Ga2Sc3N5 (C2/m)
functional: mBEEF
volume: 11 Å^3/atom

Zn2CdMgSe4 (No. 25)
functional: r2SCAN meta-GGA
volume: 25 Å^3/atom

Ag2CdGeTe2Se2 (C2), +0.75% biaxial strain in the (100) plane
functional: HSE06 hybrid DFT
volume: 30 Å^3/atom

Au3La3Sb2AsH3 (No. 146)
functional: GGA-PBEsol
volume: 19 Å^3/atom

Ga3InAs2Sb2 (No. 38), pressure: 2 GPa
functional: GGA-PBEsol
volume: 26 Å^3/atom

Cd3Ti4 (No. 191)
functional: r2SCAN+D3(BJ)
remark: doubtful
volume: 18 Å^3/atom

FeEu2H6 (No. 225), -1% equibiaxial strain in (001)
functional: MACE-MPA-0 (machine-learned potential)
volume: 10 Å^3/atom

CdNaRb2F6 (No. 225)
functional: r2SCAN+SOC
volume: 16 Å^3/atom

Zn3CdSeTe3 (No. 38)
functional: r2SCAN+D4
volume: 28 Å^3/atom

Al5Ti4Ta (No. 123)
functional: GGA-PBEsol
volume: 16 Å^3/atom

Hf3SiO8 (No. 215)
functional: HSE06 hybrid DFT
volume: 10 Å^3/atom

YHfAl6 (P-6m2)
functional: r2SCAN+SOC
volume: 18 Å^3/atom

SnCu2GeP4 (No. 82)
functional: vdW-DF3-opt1
volume: 20 Å^3/atom

HgCdSe2 (No. 115)
functional: PET-MAD-S 1.6 (machine-learned potential)
volume: 29 Å^3/atom

FeLa3Sb (No. 99)
functional: PET-OMat-S (machine-learned potential)
volume: 29 Å^3/atom

RhIr2Ta3Zr6 (No. 65)
functional: PET-MAD-S 1.6 (machine-learned potential)
volume: 19 Å^3/atom

B20 RuGe (No. 198), +0.5% axial strain in the [110] direction
functional: GGA-PBEsol
volume: 14 Å^3/atom

YZrP2 (R-3m)
functional: r2SCAN+SOC
volume: 20 Å^3/atom

NiV2Si2 (No. 71)
functional: r2SCAN meta-GGA
volume: 12 Å^3/atom

Mg2Hg4Te5Se (Cm)
functional: r2SCAN meta-GGA
volume: 34 Å^3/atom

AlZn3Mg2 (No. 166)
functional: vdW-DF-cx
volume: 17 Å^3/atom

LaSc (No. 187)
functional: DFT-LDA
volume: 27 Å^3/atom

InSn3N (No. 221)
functional: HSE06 hybrid DFT
volume: 22 Å^3/atom

GaCdPdBa (No. 160), -2% axial strain in the [0001] direction
functional: r2SCAN meta-GGA
volume: 26 Å^3/atom

Cu3Pt (No. 65)
functional: PET-MAD-S 1.6 (machine-learned potential)
volume: 13 Å^3/atom

GaAgZn2 (No. 123)
functional: GGA-PBEsol
volume: 16 Å^3/atom

ZnMg3N (No. 221)
functional: SevenNet-0 (machine-learned potential)
volume: 16 Å^3/atom

In (I4/mmm), -0.8% uniaxial strain along [110]
functional: GGA-PBEsol
volume: 25 Å^3/atom
measured: unstrained In (I4/mmm): volume = 25.49 Å³/atom (diffraction)

Hf3N4 (No. 227)
functional: mBEEF
volume: 13 Å^3/atom
measured: Hf3N4 (I-43d): volume = 10.75 Å³/atom (diffraction)

Na2AsPS4 (No. 1)
functional: r2SCAN meta-GGA
volume: 23 Å^3/atom

CrWO4 (No. 71)
functional: GGA-PBEsol
remark: doubtful: the cell's symmetry or starting geometry may have kept it from a lower structure
volume: 10 Å^3/atom

HfCuP (P-6m2)
functional: HISS+SOC
volume: 15 Å^3/atom